Computed values

PBEsol run on paraelectric LiNbO3 (space group R-3c), at 4 GPa (remark: doubtful) finished: mh* (harmonic average over directions) = 1.706 m_e
PET-MAD-S 1.6 (machine-learned potential) run on WMoO6 (space group P4/mmm), at 2.5 GPa finished: cell volume per atom = 13 A^3/atom
PET-OMat-S (machine-learned potential) run on Si₁₁C (space group Cm, no. 8), [010]–[001] shear strain: +4.5% finished: strain energy = 6.416 meV/atom, shearing stress (τ) = 2.480 GPa
PBE+D3(BJ) run on WSn₂ReS₈ (space group P3m1, no. 156) finished: cell volume per atom = 20 A^3/atom
r²SCAN run on Si₂CGe (space group I-42d, no. 122), under biaxial strain of +2% in the (001) plane finished: lowest ω_opt(Γ) (< 0 if imaginary) = 164.1 1/cm
PBE run on Mo3IrCuAl3 (space group P3m1), +2% biaxial strain in the (0001) plane finished: electronic density of states near the Fermi level (within about 0.2 eV) = 0.540 states/eV per atom, strain energy = 12.11 meV/atom, average in-plane normal stress (+ tensile, − compressive) = 5.828 GPa
MACE-MPA-0 (machine-learned potential) run on tetragonal pentamolybdenum trisilicide (space group I4/mcm, no. 140), under biaxial strain of -0.5% in the (001) plane finished: cell volume per atom = 14 A^3/atom [observed: unstrained Mo5Si3 (I4/mcm): volume 14.17 Å³/atom (diffraction)]
PET-OMat-S (machine-learned potential) run on Ge₃SiO₈ (space group P2, no. 3) finished: cell volume per atom = 9 A^3/atom
PBEsol run on HfZrN₂ (space group P-6m2, no. 187) finished: (ρλ)_ab = 27.63 10⁻¹⁶ Ω m², ρ × λ parallel to the c axis = 6.556 10⁻¹⁶ Ω m², Poisson's ratio (Voigt–Reuss–Hill average) = 0.250, longitudinal sound velocity vl (polycrystalline) = 6.806 km s⁻¹, polycrystalline shear wave velocity = 3.930 km s⁻¹, Debye temperature from elastic wave velocities = 574.4 K
PBE run on cubic perovskite barium titanate finished: isotropic shear modulus μ (Hill approximation) = 107.2 GPa, modulus of elasticity (Hill average) = 263.8 GPa, stiffness matrix element C11 = 282.1 GPa, stiffness matrix element C12 = 103.3 GPa, stiffness matrix element C44 = 121.1 GPa [observed: Young's modulus 120 GPa (cubic, ceramic, above Tc), C11 214 GPa (cubic), C12 140 GPa (cubic), C44 108 GPa (cubic, single crystal, paraelectric phase); BaTiO3 (tetragonal, P4mm): shear modulus 67 GPa (polycrystal, 293 K)]
LDA (VWN) run on RuPtIr₂Si₈ (space group P2/m, no. 10), at p = 2.5 GPa finished: electronic density of states near the Fermi level (within about 0.4 eV) = 0.359 states/eV per atom
PBE run on ScInAl₂O₆ (space group P-3m1, no. 164) (remark: without LO-TO splitting) finished: highest optical phonon frequency at Γ = 752 1/cm
LDA run on Pb2ZrSnO6 (space group P4mm) finished: mh* (harmonic average over directions) = 0.626 m_e
MACE-MPA-0 (machine-learned potential) run on HfCo₆Ge₃Si₃ (space group P-6m2, no. 187), +1.5% strain applied along the [11-20] axis finished: strain energy = 2.247 meV/atom, uniaxial stress (tension positive) = 3.736 GPa
PBE run on CaPbP (space group P-6m2) finished: E_f = -0.3 eV/atom
SevenNet-l3i5 (machine-learned potential) run on Nb₂Mo₂S₃Se₅ (space group P3m1, no. 156) (remark: doubtful: it includes the strain energy of another functional's geometry) finished: E_f = -0.8 eV/atom
TPSS run on Zn4S2SeTe (space group Pmm2), -3% biaxial strain in the (010) plane, other dimensions held finished: theoretical smallest valence-to-conduction band gap at the same k-point = 1.377 eV
r2SCAN+rVV10 run on chromium diboride (space group P6₃/mmc, no. 194) finished: cell volume per atom = 8 A^3/atom [observed: CrB2 (P6/mmm): volume 7.82 Å³/atom (diffraction)]
r²SCAN run on Ti₃MoN₂ (space group Imm2, no. 44), +3% strain applied along the [001] axis finished: electronic density of states near the Fermi level (within about 0.2 eV) = 0.670 states/eV per atom, strain energy = 6.629 meV/atom, uniaxial stress (tension positive) = 6.039 GPa
PBEsol run on forsterite (magnesium orthosilicate) (space group Pnma, no. 62), at p = 3 GPa finished: unit-cell parameter a = 10.09 Å, b lattice parameter = 5.933 Å, lattice parameter c = 4.739 Å, density = 3.293 g/cm^3, avg. NN distance rNN = 1.755 Å, min. Mg–1NN distance = 2.026 Å [observed: Mg2SiO4 (Pnma): a = 10.201, b = 5.984, c = 4.755 Å (diffraction, on the paper's own axes); Mg2SiO4 (forsterite, Pnma) at ambient pressure: density 3.21 g/cm³ (given as specific gravity)]
LAK run on SnGe (space group I-4m2, no. 119) finished: theoretical band gap = 0.0 eV
PBE run on Ga2O3 (space group R3m), on the lattice of Al2O3 finished: lowest ω_opt(Γ) (< 0 if imaginary) = 129.3 1/cm
SevenNet-l3i5 (machine-learned potential) run on NiCu₂Al₃ (space group Fmm2, no. 42) (remark: doubtful: it relaxed to a cell whose proportions differ from the given one's by over 8%) finished: cell volume per atom = 14 A^3/atom
MACE-MPA-0 (machine-learned potential) run on Pt₂GeSi (space group Pmc2₁, no. 26), under biaxial strain of -1% in the (001) plane finished: strain energy = 2.243 meV/atom, average in-plane normal stress (+ tensile, − compressive) = -2.249 GPa
vdW-DF-C09 run on HfNb₃O₈ (space group Pmmm, no. 47) finished: electronic density of states near the Fermi level (within about 0.4 eV) = 0.449 states/eV per atom
PBE run on C54 TiSi2 (space group Fddd), +1% biaxial strain in the (001) plane finished: electronic density of states near the Fermi level (within about 0.2 eV) = 0.372 states/eV per atom, strain energy = 2.565 meV/atom, average in-plane normal stress (+ tensile, − compressive) = 3.116 GPa
rev-vdW-DF2 run on SnGeSTe (space group R3m) finished: B0 = 38 GPa
PET-OMAD-S (machine-learned potential) run on InGaSb₂ (space group P3m1, no. 156), -2% strain applied along the [11-20] axis finished: strain energy = 2.267 meV/atom, uniaxial stress (tension positive) = -1.175 GPa
r²SCAN run on Ti₂Ni (space group I4/mcm, no. 140) finished: density = 5.810 g/cm^3, avg. NN distance rNN = 2.527 Å, unit-cell parameter a = 6.001 Å, lattice parameter c = 4.902 Å, average of the 15 shortest interatomic distances from the Ti site = 2.931 Å
optB88-vdW run on Sn₄S₂SeTe (space group C2/m, no. 12) finished: E_f = -0.5 eV/atom
PBE run on Zr₆GaSn (space group P-6m2, no. 187), under biaxial strain of -1% in the (0001) plane (remark: doubtful: the average over energy may be far from the value at the Fermi level itself, and can even change the other way) finished: electronic density of states near the Fermi level (within about 0.2 eV) = 0.634 states/eV per atom
HSE03 run on Ba2HfRuO6 (space group P4/mmm), +0.8% biaxial strain in the (001) plane (remark: not the ground state; doubtful: the k-mesh, or the interpolation on it, may be too coarse) finished: net magnetization = 0.2 μB per atom